Simulation summary

We ran PET-MAD-S 1.6 (machine-learned potential) on tetragonal WNb3Ta4 (space group P4/mmm) (+1.6% strain applied along the [100] axis) and found that its volume is 18 Å³ per atom. We ran PET-OMAD-S (machine-learned potential) on trigonal Mg2PbSe2Te (space group P3m1) and found that its energy of formation is -0.9 eV per atom. We ran MACE-MPA-0 (machine-learned potential) on rhombohedral Mg3S2Se (space group R3m) and found that its energy of formation is -1.4 eV per atom. When γ-germanium monotelluride (space group Pnma) (at 1 gigapascals) is calculated with rev-vdW-DF2 (remark: doubtful), the refractive index at 589 nm is 2.734. As measured, GeTe (distorted rock-salt, R3m) at ambient pressure has a refractive index of 6 (electronic part, low-frequency (long-wavelength) limit). We ran DFT-LDA on monoclinic MoSnSe4 (space group Cm) (at 8 gigapascals) and found that its reflectance at 589 nm is 49.92 %, its refractive index at 589 nm is 2.964, its extinction coefficient at 589 nm is 2.822, its refractive index at 193 nm is 1.350 and its extinction coefficient at 193 nm is 2.449. When InGa3Al4N8 (space group P3m1) (+1.5% uniaxial strain along [0001]) is calculated with DFT (PBEsol), the hole mass (harmonic mean over directions) is 0.744 m_e, the energy relative to the unstrained cell is 2.589 meV/atom and the uniaxial stress, positive in tension is 4.997 GPa. We ran PET-OMat-S (machine-learned potential) on trigonal MnLaSbO6 (space group P312) (at 6 gigapascals) and found that its volume is 13 Å³ per atom. We ran BEEF-vdW on tetragonal Ni2Pd2Pt4Fe11Mn (space group I4mm) and found that its net moment is 1.7 μB per atom. We ran DFT (PBEsol) on orthorhombic CoFeSi (space group Pnma) (+2.4% isotropic strain within the (010) plane) and found that its lattice constant a is 4.915 Å, its lattice constant b is 3.646 Å, its lattice constant c is 7.203 Å, its density is 7.351 g/cm³, its mean distance to the nearest neighbour is 2.310 Å and its shortest distance from Co to its first shell of neighbours is 2.282 Å. Experimentally, CoFeSi (Pnma) has a = 4.942, b = 3.776, c = 7.172 Å (powder, Guinier X-ray diffraction, on the paper's own axes). We ran HSE12s on TiZnSn (space group P63/mmc) and found that its calculated band gap is 0.0 eV. We ran SevenNet-l3i5 (machine-learned potential) on orthorhombic BiIn2IrO8 (space group Cmmm) (remark: without LO-TO splitting) and found that its top optical phonon is 715 cm⁻¹. We ran DFT (PBEsol) on monoclinic SnCs4O4 (space group C2/m) and found that its volume is 25 Å³ per atom. Measurements on SnCs4O4 (P21/c) find a volume of 25.88 Å³/atom (diffraction).